Computed values

PBEsol run on La5P4Sb (C2/m, No. 12), +1% biaxial strain in the (001) plane, other dimensions held finished: average nearest-neighbor distance ⟨dNN⟩ = 2.992 Å, d_min(Sb–first shell) = 3.145 Å, largest Sb–ligand distance in the first coordination shell = 3.188 Å
r2SCAN run on WIrO4 (Cmmm, No. 65), -0.5% biaxial strain in the (100) plane finished: lattice constant a = 6.569 Å, cell length b = 6.672 Å, unit-cell parameter c = 3.028 Å, crystallographic density Dx = 11.01 g cm⁻³, average nearest-neighbor distance ⟨dNN⟩ = 1.967 Å, d_min(W–first shell) = 1.924 Å
PBEsol+U run on LiFeSn2O6 (R3, No. 146), spins up-up-down finished: magnetic moment = 0.17 μB/atom
PBEsol run on Bi2SnTeSe4 (P1, No. 1) finished: crystallographic density Dx = 6.210 g cm⁻³, average nearest-neighbor distance ⟨dNN⟩ = 2.655 Å, lattice constant a = 6.251 Å, cell length b = 7.077 Å, unit-cell parameter c = 7.255 Å, mean distance d_avg of the 3 nearest atoms from the Bi site = 2.845 Å
evGW0@r2SCAN run on CsCuC2 (P42/mmc, No. 131) finished: theoretical energy gap = 3.02 eV
PET-MAD-S 1.6+D3(BJ) (machine-learned potential) run on CdB2C8N8 (P-3m1) finished: bulk modulus B0 = 16 GPa
LDA run on ludlockite PbFe4As10O22, +1% biaxial strain in the (001) plane, other dimensions held (remark: not the ground state) finished: magnetic moment = 0.54 μB/atom
AM05 run on rhombohedral boron subnitride B13N2 finished: theoretical energy gap = 0.00 eV
HSE06 run on dolomite CaMgC2O6 (R-3, No. 148) finished: theoretical energy gap = 7.21 eV
HSE06 run on potassium oxopentachloromolybdate(V) (I4mm, No. 107), -3% uniaxial strain along [100], other dimensions held finished: magnetic moment = 0.11 μB/atom
TASK run on vanadium monoselenide (P63/mmc, No. 194), -1% biaxial strain in the (0001) plane (remark: not the ground state) finished: density of states N(E) averaged over approximately EF ± 0.2 eV = 0.255 states/eV per atom, mean Fermi velocity ⟨vF⟩ = 1.692 10⁵ m/s, spin polarization near the Fermi level = 100 %, largest on-site spin moment = 2.786 μB
PET-OMAD-S (machine-learned potential) run on LaBiIn2O6 (Pmn21), +1% biaxial strain in the (010) plane finished: mean atomic volume = 14.1 Å3/atom
HSE06 run on LiBGeS4 (C2, No. 5) (remark: doubtful: it includes the strain energy of another functional's geometry) finished: energy measured from that of the I-4 ordering with an unlike-pair fraction of 100% = 140.4 meV/atom
r2SCAN run on Zn3P2O8 (P-1, No. 2), -0.75% uniaxial strain along [010] finished: theoretical lowest direct bandgap = 4.214 eV
MACE-MPA-0 (machine-learned potential) run on MgPd4Zn3 (P4/mmm, No. 123) finished: lowest optical-branch frequency at the BZ center (negative for an imaginary mode) = 92.20 cm⁻¹
PBE0 run on Cu2ZnSiTe4 (Fmm2, No. 42) finished: onset of the high-absorption region (α ≥ 10/μm) = 2.430 eV, reflectance (589 nm) = 30.15 %, index of refraction n for 589 nm light = 3.425, extinction coefficient κ (λ = 589 nm) = 0.185, index of refraction n for 193 nm light = 2.259, extinction coefficient κ (λ = 193 nm) = 2.172
GFN1-xTB (tight binding) run on PtNb2S6 (C2/m, No. 12), at 2 GPa (remark: doubtful: it relaxed to a cell whose proportions differ from the given one's by over 8%) finished: density of states N(E) averaged over approximately EF ± 0.2 eV = 0.315 states/eV per atom
r2SCAN+D4 run on Cu2Bi2O2SSe (P4mm) finished: average electron effective mass = 0.27 m_e
GFN1-xTB (tight binding) run on Nb8Pt (Fmmm) finished: bulk modulus B0 = 109 GPa
r2SCANh run on EuFCl (P4/nmm, No. 129), +2% uniaxial strain along [001] finished: theoretical energy gap = 1.81 eV
B1WC run on zirconium trisulfide (Cmcm, No. 63), at 4.5 GPa finished: theoretical energy gap = 1.61 eV; vs observed: ZrS3 (P21/m) at ambient pressure: band gap 1.91 eV
r2SCAN run on SrScNi2Ga2 (P-3m1, No. 164) finished: density of states N(E) averaged over approximately EF ± 0.2 eV = 0.809 states/eV per atom, G_VRH = 25.63 GPa, E_VRH = 68.70 GPa, elastic stiffness coefficient c11 = 125.5 GPa, elastic stiffness coefficient c12 = 59.62 GPa, elastic stiffness coefficient c13 = 45.70 GPa
r2SCAN+D3(BJ) run on hexachlorobenzene (C6Cl6), -0.5% biaxial strain in the (100) plane finished: average electron effective mass = 0.82 m_e
LDA run on AgInSn (F-43m), on the lattice of CuInSn finished: density of states N(E) averaged over approximately EF ± 0.2 eV = 0.309 states/eV per atom, mean Fermi velocity ⟨vF⟩ = 12.12 10⁵ m/s